1. Ge23AsSi8 (P3m1): DFT-LDA (remark: doubtful) largest spin moment on one atom 0.000 μB
2. Ti2FeCoO6 (R3): DFT (PBEsol) largest spin moment on one atom 3.616 μB
3. marcasite-type CrSb2: HSE06 hybrid DFT (remark: not the ground state) largest spin moment on one atom 3.371 μB [experiment: ordered moment = 1.94 μB (marcasite/loellingite type, for Cr, 4 K, neutron diffraction)]
4. pyrolusite (MnO2), (100) facet, d_slab = 4.5 Å: DFT (PBEsol) (remark: not the ground state) largest spin moment on one atom 2.783 μB
5. Ba2MnMoO6 (Fm-3m): DFT-LDA (remark: doubtful: the moment doesn't fit the electron count, so bands are partly filled on this k-mesh) largest spin moment on one atom 3.782 μB [experiment: ordered moment = 3.87 μB (for Mn, in a non-collinear model, at 1.5 K, by neutron diffraction, on a powder)]
6. ScHO2 (Cmc2_1), substitutional N on the O site (N_O) (3-fold site), doped with 6.25% nitrogen: r2SCAN+D3(BJ) (remark: doubtful: the cells may differ in a second way, such as a distortion that only some of them made, so their differences needn't come from the stated change) largest spin moment on one atom 0.534 μB
7. MgMn3Te4 (P-4m2): DFT (PBE) largest spin moment on one atom 4.275 μB
8. RuCoCuAl3 (Amm2), (010) facet, d_slab = 4.1 Å: DFT (PBEsol) (remark: doubtful) largest spin moment on one atom 0.361 μB
9. B2 MnPd (Pm-3m), (110) facet, d_slab = 4.3 Å: DFT (PBEsol) (remark: not the ground state; doubtful: differences from other cells or methods may come from unequal k-meshes, smearings or other settings) largest spin moment on one atom 4.010 μB
10. Mn2ZnS3 (Immm), (001) facet, d_slab = 10.7 Å: HSE03 (remark: not the ground state) largest spin moment on one atom 4.322 μB
11. CdMnS2 (R3m): DFT (PBE) (remark: not the ground state) largest spin moment on one atom 4.327 μB
12. MnPSe3 (R-3): r2SCAN+rVV10 (remark: not the ground state) largest spin moment on one atom 4.362 μB [experiment: ordered moment = 3.6 μB (for Mn, 1.5 K, neutron powder diffraction)]
13. CrTaO4 (Pmn2_1), (100) facet, d_slab = 9.1 Å: DFT (PBEsol) largest spin moment on one atom 2.274 μB
14. MoPtS3Se (Pm), sheet, 2-layer: r2SCAN+rVV10 largest spin moment on one atom 0.000 μB
15. La5LuO9 (Cm), substitutional N on the O site (N_O) (site 2 of 9), doped with 5.56% nitrogen: DFT (PBEsol) (remark: doubtful) largest spin moment on one atom 0.476 μB
16. Sc5AlN6 (P2/m), neutral Sc vacancy defect (v_Sc) (site 2 of 3), 24-atom simulation cell: revPBE largest spin moment on one atom 0.154 μB
17. SrFe4Sb12 (Im-3): DFT (PBE) largest spin moment on one atom 0.594 μB
18. Pb2ZrTiO6 (Pmm2), substitutional P on the O site (P_O) (next to 2 Zr), doped with 8.33% phosphorus: MS2 largest spin moment on one atom 0.291 μB
19. Mn2NiAg (P4/mmm), (110) facet, d_slab = 6.1 Å: DFT (PBE) largest spin moment on one atom 3.784 μB
20. Cd2Mn3Te5 (Cm): DFT (PBEsol) (remark: not the ground state) largest spin moment on one atom 4.309 μB
21. Cr2I2ClBr3, sheet: HSE06 hybrid DFT largest spin moment on one atom 3.100 μB
22. Rb2MnS2 (Ibam): r2SCAN meta-GGA largest spin moment on one atom 4.353 μB
23. O'3-NaNiO2 (C2/m), (100) surface, 10.0 Å film: r2SCAN meta-GGA largest spin moment on one atom 0.854 μB
24. TiHf2NbO8 (C2/m): PBEsol+U largest spin moment on one atom 0.704 μB
25. Na3SbO4 (P2/c), substitutional N on the O site (N_O) (5-fold site), doped with 12.5% nitrogen: r2SCAN meta-GGA (remark: doubtful) largest spin moment on one atom 0.596 μB
26. Li3Fe3TeO8 (R-3m): HSEsol largest spin moment on one atom 3.887 μB
27. La2CrAlO6 (R-3): WC largest spin moment on one atom 2.683 μB
28. VW2NbS8 (Pmm2), substitutional As on the S site (As_S) (next to 2 Nb and 1 W), doped with 12.5% arsenic: revTPSS (remark: doubtful) largest spin moment on one atom 0.011 μB
29. CrOCl (Pmmn), sheet, 3 layers: HSEsol largest spin moment on one atom 2.465 μB
30. MnGa2Se4 (I-42m): DFT (PBE) largest spin moment on one atom 4.075 μB [experiment: MnGa2Se4 (I-4): ordered moment = 4.8 μB (for Mn, neutron powder diffraction at 4.2 and 3 K)]
31. MgAl2H8, substitutional Cd on the Al site (Cd_Al) in a sheet, on 1 of 8 sublattice sites: DFT (PBEsol) largest spin moment on one atom 0.200 μB
32. In4NP2As (R3m), neutral In vacancy (next to 1 N), 32-atom cell: PW91 largest spin moment on one atom 0.841 μB